Calculations on Al<sub>2</sub>RhRu [Fm-3m] with optB88-vdW yield a mean atomic volume of 13.6 Å³ per atom. With DFT-r2SCAN, we obtain for ordered MgS<sub>0.25</sub>Te<sub>0.75</sub> [Cm] (+2% biaxial (001) strain at constant perpendicular cell length) an E(ε) − E(0) of 6.852 meV per atom and an average in-plane stress (tensile positive) of 1.722 GPa. Calculations on La2Ni3Ge [P-6m2] with SevenNet-l3i5 (machine-learned potential) yield a mean atomic volume of 20.1 Å³ per atom. Calculations on AlWTi [Fmm2] with MACE-MPA-0 (machine-learned potential) (remark: without LO-TO splitting) yield a maximum zone-center phonon frequency (no LO-TO splitting) of 297 cm⁻¹. Calculations on GeSi3 [P3m1] (-2.4% biaxial strain in the (0001) plane) with DFT-PBEsol yield a calculated bandgap of 0.17 eV. With DFT-PBEsol, we obtain for discandium carbide (Sc<sub>2</sub>C) [R-3m] a ρλ perpendicular to the c-axis of 12.99 10⁻¹⁶ Ω m² and a c-axis resistivity–mean free path product of 84.43 10⁻¹⁶ Ω m². Calculations on BiSb<sub>3</sub>Se<sub>6</sub> [Pm] with PET-OMat-S+D3(BJ) (machine-learned potential) yield a mean atomic volume of 26.9 Å³ per atom. Calculations on Zn<sub>2</sub>AuZr [F-43m] with PET-OMAD-S (machine-learned potential) yield a mean atomic volume of 16.5 Å³ per atom. With DFT-PBEsol, we obtain for Pb<sub>3</sub>SrS<sub>4</sub> [Cmmm] (remark: doubtful) an ε(0) of 82.1. Calculations on MnFeF6 [R-3] with DFT-PBEsol (remark: not the ground state) yield a lowest Γ-point phonon frequency excluding acoustic modes (imaginary reported as negative) of 21.20 cm⁻¹. Calculations on In<sub>2</sub>ZrSi [I4/mmm] with PET-OMat-S (machine-learned potential) yield a bulk modulus K of 76 GPa. Calculations on Y<sub>3</sub>AsTe<sub>2</sub> [P-3m1] (-0.75% equibiaxial strain in (0001)) with DFT-r2SCAN yield a strain along the (0001) plane normal of 0.791 %. Calculations on Ba2CaNbO6 [C2/m] (-4.5% uniaxial strain along [100]) with DFT-r2SCAN yield a mean atomic volume of 15.1 Å³ per atom. With DFT-HSE06, we obtain for Lu<sub>4</sub>NO<sub>3</sub> [Pm-3m] (remark: without LO-TO splitting) a maximum zone-center phonon frequency (no LO-TO splitting) of 439 cm⁻¹. Calculations on Cu<sub>2</sub>YLa [P4/mmm] with PET-OMat-S (machine-learned potential) (remark: without LO-TO splitting) yield a maximum zone-center phonon frequency (no LO-TO splitting) of 144 cm⁻¹. Calculations on SrVO2 [R-3m] with MS-B86bl (remark: not the ground state) yield a maximum site-projected spin moment of 2.561 μ_B. With PET-OMat-S (machine-learned potential), we obtain for LuAgZn2 [Fm-3m] a bulk modulus K of 78 GPa. With DFT-r2SCAN, we obtain for AlCdSbSe [R3m] (-1% equibiaxial strain in (0001)) (remark: without LO-TO splitting) a maximum zone-center phonon frequency (no LO-TO splitting) of 344 cm⁻¹. Measurements on SiO2 (P3221) find a volume of 13.03 Å³/atom (diffraction). With DFT-r2SCAN, we obtain for silica (SiO<sub>2</sub>) [I-4] a mean atomic volume of 15.9 Å³ per atom. With DFT-r2SCAN, we obtain for ordered Mg<sub>0.5</sub>Zn<sub>0.5</sub>O [P4/mmm] (P = 5 GPa) a relative volume variation of -2.614 %. With r2SCAN+rVV10, we obtain for ZrHfC [P3m1] a mean density of states in a window of roughly ±0.2 eV centred on E<sub>F</sub> of 0.610 states/eV per atom, an average Fermi velocity of 3.404 10⁵ m/s, an orientationally averaged unscreened plasma frequency of 3.651 eV, an intraband plasma energy for polarisation parallel to the basal plane of 4.106 eV, an ω<sub>p</sub> ∥ c of 2.503 eV and a directionally averaged resistivity–mean free path product of 16.05 10⁻¹⁶ Ω m². With DFT-HSE06, we obtain for Nb<sub>2</sub>SrBa<sub>3</sub>O<sub>9</sub> [P-3m1] (-3% equibiaxial strain in (10-10)) (remark: without LO-TO splitting) a maximum zone-center phonon frequency (no LO-TO splitting) of 870 cm⁻¹. With PET-MAD-S 1.6 (machine-learned potential), we obtain for GeNbSi2C3Sn [Cm] a formation enthalpy of 0.33 eV atom⁻¹. Calculations on CuAuLaCa [Amm2] with DFT-PBEsol (remark: without LO-TO splitting) yield a maximum zone-center phonon frequency (no LO-TO splitting) of 191 cm⁻¹. With OFR2, we obtain for Sr2PdPtGe6 [Amm2] (remark: doubtful: it includes the strain energy of another functional's geometry) a SrPdGe<sub>3</sub>–SrPtGe<sub>3</sub> mixing energy (I4mm endmembers as reference) of 1.222 meV per atom. Calculations on Ca2VO3 [Immm] (-1.6% uniaxial strain along [010]) with PBEsol+U+SOC yield a total magnetic moment per atom of 0.00 μ_B/atom. With DFT-PBEsol, we obtain for AuCd<sub>3</sub>Ba<sub>2</sub>Ge<sub>4</sub> [C222] a mean atomic volume of 23.5 Å³ per atom. With WC, we obtain for Ag<sub>3</sub>Cu [Pm-3m] a mean atomic volume of 15.6 Å³ per atom. Calculations on HgSb<sub>2</sub>Se<sub>2</sub>Cl<sub>2</sub> [C2/m] (+1.6% equibiaxial strain in (001)) with DFT-r2SCAN yield a lowest Γ-point phonon frequency excluding acoustic modes (imaginary reported as negative) of -44.80 cm⁻¹. With DFT-PBEsol, we obtain for Y<sub>2</sub>AsSe [Pmmn] (in the La<sub>2</sub>AsSe lattice) a mean density of states in a window of roughly ±0.2 eV centred on E<sub>F</sub> of 0.360 states/eV per atom. With DFT (LDA), we obtain for Al<sub>3</sub>Ga<sub>4</sub>Ba [P4/mmm] a mean density of states in a window of roughly ±0.2 eV centred on E<sub>F</sub> of 0.298 states/eV per atom. Calculations on YPdGa2 [R-3m] with HSEsol yield a mean density of states in a window of roughly ±0.2 eV centred on E<sub>F</sub> of 0.344 states/eV per atom and an average Fermi velocity of 6.659 10⁵ m/s.